Simulation summary

1. ZrNbMoS5 (space group P-1): r²SCAN+rVV10 volume 19.2 Å³/atom
2. Re₂RuZn₂P₃ (space group Pm, no. 6): r²SCAN+rVV10 volume 14.3 Å³/atom
3. MnTc₃O₈ (space group P2, no. 3): r²SCAN volume 10.4 Å³/atom
4. Gd₃Ni₂Pb (space group P2₁/m, no. 11): r²SCAN volume 24.0 Å³/atom
5. ZnGa₂S₄ (space group Fd3̄m, no. 227): r²SCAN volume 18.6 Å³/atom
6. SrAg₅Bi₃ (space group P1, no. 1): r²SCAN volume 26.1 Å³/atom
7. ZrIrS₄ (space group Pm, no. 6): r²SCAN+rVV10 volume 19.4 Å³/atom
8. MgB2C (space group Amm2): r²SCAN volume 9.5 Å³/atom
9. NaTi(CN₂)₂ (space group R3̄m, no. 166): r²SCAN volume 11.6 Å³/atom
10. MgGeO3 (space group C2221): r²SCAN volume 13.9 Å³/atom; vs experiment: MgGeO3 (C2/c): volume = 10.88 Å³/atom (293 K, diffraction)
11. HfSi₆ (space group Immm, no. 71): r²SCAN volume 16.2 Å³/atom
12. Mo₂S₅ (space group C2/c, no. 15): r²SCAN+rVV10 volume 18.2 Å³/atom